Formula  Space group  Case  experiment  Theory  Remark  Result
ordered Mg0.8Hg0.2Te  R-3m  -  -  HSE06  -  theoretical band gap 0.00 eV
CsLi2AsI6  R-3  -  -  PBE0  -  theoretical band gap 4.11 eV
Tl2VSCl5  I4mm  +3% biaxial strain in the (001) plane, other dimensions held  -  HSE06  -  theoretical smallest direct gap 2.102 eV; energy relative to the unstrained cell 3.695 meV/atom; mean in-plane stress, positive in tension 0.788 GPa
Mn2Ni4SiGe  P4/mmm  -  -  PBEsol  -  density of states within about 0.2 eV of the Fermi level 0.744 states/eV per atom; spin polarisation near the Fermi level -32.31 %; shear modulus (Hill average) 36.61 GPa; Young's modulus (Hill average) 103.2 GPa; elastic constant C11 259.9 GPa; elastic constant C12 118.1 GPa
CuSe  C2/m  -  CuSe (P63/mmc): volume 19.31 Å³/atom (diffraction)  MACE-MPA-0 (machine-learned potential)  -  volume 18.5 Å³ per atom
Mo3Co5  P4/mmm  -  -  r2SCAN  -  density of states within about 0.4 eV of the Fermi level 0.730 states/eV per atom; spin polarisation near the Fermi level -22.20 %; largest spin moment on one atom 1.897 μB
VIn2F6  C2/m  AFM stacking of FM (010) layers  -  PBE0  -  largest spin moment on one atom 1.005 μB
Sc2Mg2O5  P63/mmc  -  -  PBEsol  -  elastic constant C13 76.33 GPa; elastic constant C33 236.6 GPa; elastic constant C44 50.90 GPa; Poisson's ratio (Hill average) 0.332; longitudinal speed of sound in a polycrystal 8.157 km/s; transverse speed of sound in a polycrystal 4.091 km/s
W3S2Se2Te2  P3m1  P = 1 GPa  -  CAM-B3LYP  -  theoretical band gap 3.40 eV
Mg3Hg3Se4Te2  P3m1  -  -  PBEsol  doubtful  lattice constant c 21.30 Å
LaSc3As4Se4  Pm  -  -  HSE06  -  theoretical band gap 0.38 eV
CdBa2P2  Cmc21  -  a = 4.473 Å (single crystal, 200 K, single-crystal X-ray diffraction, on the paper's own axes)  r2SCAN  -  density 4.844 g/cm³; mean distance to the nearest neighbour 2.886 Å; lattice constant a 4.496 Å; lattice constant b 17.10 Å; lattice constant c 8.010 Å; mean distance from the Cd site to its 4 nearest neighbours 2.762 Å
VCl3  C2/m  -  VCl3 (R-3): density 2.87 g/cm³ (X-ray density)  r2SCAN+D3(BJ)  -  lattice constant a 6.006 Å; lattice constant b 10.39 Å; lattice constant c 6.120 Å; density 2.890 g/cm³; mean distance to the nearest neighbour 2.378 Å; β of the conventional cell 108.8 °
PbHgS2  P3m1  on the lattice of SnHgS2  -  SCAN  -  density of states within about 0.2 eV of the Fermi level 0.091 states/eV per atom
SrAg2Te2  P-3m1  -  -  HISS  doubtful: the cell is unstable against strain in DFT  bulk modulus 42 GPa
Ga2NiCo4Ag  R-3m  -  -  PBEsol  -  density of states within about 0.2 eV of the Fermi level 1.022 states/eV per atom; spin polarisation near the Fermi level -48.72 %; largest spin moment on one atom 0.992 μB
ordered Rb0.5Na0.5AgSe  C2/m  -  -  r2SCAN+D3(BJ)-ATM  -  hole mass (harmonic mean over directions) 1.090 m_e
Sn6GeSi5  P3m1  -  -  PET-MAD-S 1.6 (machine-learned potential)  -  shear modulus (Hill average) 28.85 GPa; Young's modulus (Hill average) 73.93 GPa; elastic constant C11 95.72 GPa; elastic constant C12 38.72 GPa; elastic constant C13 30.10 GPa; elastic constant C33 119.2 GPa
Zn2Co2La3  C2/m  -  -  PBEsol  -  formation energy -0.19 eV per atom
SiAl2C  R-3m  -  -  MS2  -  density of states within about 0.2 eV of the Fermi level 0.173 states/eV per atom; mean Fermi velocity 11.10 10⁵ m/s
zinc-blende mercury(II) telluride  -  -  shear modulus 14.6 GPa (290 K, Hill average from single-crystal stiffnesses), Young's modulus 39.4 GPa (290 K, Hill average from single-crystal stiffnesses), C11 53.86 GPa (single crystal, 290 K, ultrasonic), C12 38.1 GPa (zincblende, 290 K), C44 21.16 GPa (single crystal, 290 K, ultrasonic), Poisson's ratio 0.344 (isotropic average of measured elastic constants)  r2SCAN+D3(BJ)  -  shear modulus (Hill average) 13.61 GPa; Young's modulus (Hill average) 36.87 GPa; elastic constant C11 52.31 GPa; elastic constant C12 37.34 GPa; elastic constant C44 20.29 GPa; Poisson's ratio (Hill average) 0.355
Sr2RhAl  R3m  -  -  PBEsol  -  elastic Debye temperature 154.4 K
scheelite-type zirconium(IV) silicate  -  under biaxial strain of +1.5% in the (110) plane, other dimensions fixed  unstrained ZrSiO4 (zircon, I41/amd): refractive index 1.94 (at 589 nm, mean over optical directions)  HSE06+BSE  -  binding energy of the lowest direct exciton 0.792 eV; energy of the lowest bright exciton 5.220 eV; refractive index at 589 nm with excitons 2.122
In4NiPd  P4/mmm  lattice fixed to that of PdAuIn4  -  HSE06  -  density of states within about 0.2 eV of the Fermi level 0.356 states/eV per atom